{"compound": "BiTaO2Se2", "space_group": "Cmmm", "method": "MACE-MPA-0 (machine-learned potential)", "remark": "without LO-TO splitting", "highest zone-center phonon frequency [cm-1]": 547}
{"compound": "BaTe3", "space_group": "No. 113", "method": "DFT-PBEsol", "remark": "without LO-TO splitting", "highest zone-center phonon frequency [cm-1]": 145}
{"compound": "PtCoCuAl", "space_group": "No. 99", "method": "PET-OMat-S (machine-learned potential)", "remark": "without LO-TO splitting", "highest zone-center phonon frequency [cm-1]": 304}
{"compound": "GaSb", "method": "DFT-PBE", "remark": "without LO-TO splitting", "highest zone-center phonon frequency [cm-1]": 211, "experimental value": "highest zone-centre phonon = 226 cm⁻¹ (by Raman scattering, on a bulk sample)"}
{"compound": "ordered Mg0.25Zn0.75O", "space_group": "No. 156", "method": "DFT-PBE", "remark": "without LO-TO splitting", "highest zone-center phonon frequency [cm-1]": 571}
{"compound": "MnRu3", "space_group": "No. 123", "method": "PET-OMat-S (machine-learned potential)", "remark": "without LO-TO splitting", "highest zone-center phonon frequency [cm-1]": 238}
{"compound": "Sn4PbGeSe6", "space_group": "C2/m", "method": "PET-OMAD-S (machine-learned potential)", "remark": "without LO-TO splitting", "highest zone-center phonon frequency [cm-1]": 159}
{"compound": "marcasite-type FeP2", "space_group": "No. 58", "system": "+1.5% biaxial strain in the (001) plane", "method": "MACE-MPA-0 (machine-learned potential)", "remark": "without LO-TO splitting", "highest zone-center phonon frequency [cm-1]": 396}